DFT results

Q: What does rVV10 give for C6H6B2F2O4 (P-1)?
A: The volume is 9.2 Å³/atom.
When C6H6B2F2O4 (P-1) is measured, the volume is 9.34 Å³/atom (100 K, diffraction).

Task: estimate the r2SCAN result for CrMo₃WC₅ (#38).
Answer: volume 10.0 Å³/atom

Task: estimate the r²SCAN+rVV10 result for MoNbTi₂S₈ (#25) (uniaxial strain ∥ [100]: +1%).
Answer: volume 19.2 Å³/atom

Q: What does HSE06 give for manganese disulfide (#136) (remark: doubtful: this method may have relaxed the cell to another structure than the given one)?
A: The volume is 18.5 Å³/atom.
In the lab, MnS2 (Pa-3) shows a volume of 18.76 Å³/atom (diffraction).

Task: estimate the PET-OMAD-S (machine-learned potential) result for Au₃Ta₂ (#139) (uniaxial strain ∥ [100]: -1%).
Answer: volume 16.9 Å³/atom

Q: What does PBEsol give for AlIn₃P₂As₂ (#35)?
A: The volume is 25.3 Å³/atom.

Task: estimate the EAM (force field) result for A15 tungsten (uniaxial strain ∥ [111]: +1%).
Answer: volume 15.3 Å³/atom
As measured, unstrained W (Pm-3n) has a volume of 16.42 Å³/atom (diffraction).

Task: estimate the r2SCAN result for NiCuRh₄W₂ (#129).
Answer: volume 13.6 Å³/atom